Calculated properties

Formula & Symmetry & System & measured & Theory & Remark & Result \\
\hline
corundum-type O$_3$V$_2$ & - & +2.4% [0001] uniaxial strain & - & DFT-PBEsol & doubtful & strain-induced change in total energy 4.723 meV per atom; longitudinal stress in uniaxial tension (+) or compression (−) 6.836 GPa \\
F$_6$SbTl & R$\bar{3}$m, no. 166 & - & - & DFT-r2SCAN & - & lowest optical-branch frequency at the BZ center (negative for an imaginary mode) -46.22 cm^-1; ⟨ε$_∞$⟩ 2.368; directionally averaged long-wavelength refractive index 1.539; birefringence Δn (n$_e$ − n$_o$) 0.022 \\
BaK$_2$Mo$_2$O$_8$ & R$\bar{3}$m, no. 166 & +1% [1$\bar{1}$00] uniaxial strain & - & r2SCAN0 & - & computed E$_g$^dir 7.205 eV \\
Al$_2$In$_4$P$_3$Sb$_3$ & P3m1, no. 156 & -1.6% [11$\bar{2}$0] uniaxial strain & - & DFT-r2SCAN & - & mean ε$_{trans}$ 0.441 % \\
Cl$_6$Cs$_2$Pu & P$\bar{3}$m1, no. 164 & - & formation enthalpy -1982 kJ/mol (single crystal, 298.15 K) & DFT-PBEsol & - & E$_{form}$ -2.01 eV per atom \\
zinc blende InN & - & -0.8% (001) biaxial strain & - & vdW-DF2 & - & strain-induced change in total energy 0.963 meV per atom; average of the two in-plane principal stresses (tension taken as positive) -1.021 GPa \\
La$_2$Se$_3$ & P$\bar{3}$m1, no. 164 & - & - & DFT (LDA) & without LO-TO splitting & highest-frequency Γ mode without LO–TO splitting 179 cm^-1 \\
Ge$_2$Pb$_4$S$_3$Se$_3$ & C2/m, no. 12 & - & - & DFT-r2SCAN & - & direction-averaged hole mass m$_h$ (harmonic mean) 0.147 m₀ \\
NiPt$_2$Ru$_5$ & I4/mmm, no. 139 & at the lattice parameters of Co$_2$NiRu$_5$ & - & WC & - & N(E) within ~0.2 eV of E$_F$ 1.165 states/eV per atom \\
B$_2$Co$_2$Pr & I4/mmm, no. 139 & - & saturation moment per atom 0.334 μB & DFT-PBEsol & - & magnetization M 0.36 μB per atom \\
Au$_4$Ti$_3$Zr & P4mm, no. 99 & - & - & DFT-PBEsol & - & bulk elastic modulus 156 GPa \\
CsSbS2 & R-3m & - & CsSbS2 (P21/c): volume 32.64 Å³/atom (diffraction) & DFT-r2SCAN & - & atomic volume 29.4 Å³/atom \\
rock-salt SrO & Fm-3m & +1.5% uniaxial strain along [001] & unstrained SrO (Fm-3m): band gap 6.0 eV & mBEEF & - & computed electronic band gap 3.99 eV \\
CdSiSr & I$\bar{4}$m2, no. 119 & - & - & DFT-HSE06 & - & lowest optical-branch frequency at the BZ center (negative for an imaginary mode) 77.29 cm^-1 \\
CdPbSe$_4$Sn$_2$ & P2/m, no. 10 & - & - & BEEF-vdW & without LO-TO splitting & highest-frequency Γ mode without LO–TO splitting 145 cm^-1 \\
AgGa$_2$LiS$_4$ & I$\bar{4}$2m, no. 121 & -1.2% (001) biaxial strain & - & DFT-r2SCAN & - & computed electronic band gap 1.99 eV \\
AuLi$_2$Zn & F$\bar{4}$3m, no. 216 & - & - & DFT-PBEsol & - & N(E) within ~0.2 eV of E$_F$ 0.324 states/eV per atom; average Fermi velocity 9.339 10⁵ m/s; G$_H$ 22.32 GPa; Hill-averaged Young's modulus 60.19 GPa; isotropically averaged Drude plasma energy 7.514 eV; ρ × λ (directional average) 8.814 10⁻¹⁶ Ω m² \\
GaGd$_3$O & Pm$\bar{3}$m, no. 221 & -2.4% [001] uniaxial strain & - & DFT-r2SCAN & not the ground state; without LO-TO splitting & highest-frequency Γ mode without LO–TO splitting 409 cm^-1 \\
Cu2Al7 & P-31m & - & - & EAM (force field) & - & atomic volume 15.6 Å³/atom \\
BaCN$_2$ & R$\bar{3}$m, no. 166 & +1% (0001) biaxial strain & - & evGW0@r2SCAN & - & computed E$_g$^dir 5.751 eV \\
Al$_2$YZn$_3$ & P6/mmm, no. 191 & - & - & DFT-HSE06 & - & bulk elastic modulus 70 GPa \\
Al$_3$CoPd$_2$ & P4/mmm, no. 123 & - & - & BEEF-vdW & - & atomic volume 13.7 Å³/atom \\
Co$_5$NiPt$_3$ & P31m, no. 157 & - & - & DFT-r2SCAN & - & E$_{form}$ -0.02 eV per atom \\
Ag$_2$Au & I4/mmm, no. 139 & +3% (001) biaxial strain & - & DFT-r2SCAN & doubtful & strain-induced change in total energy 4.630 meV per atom \\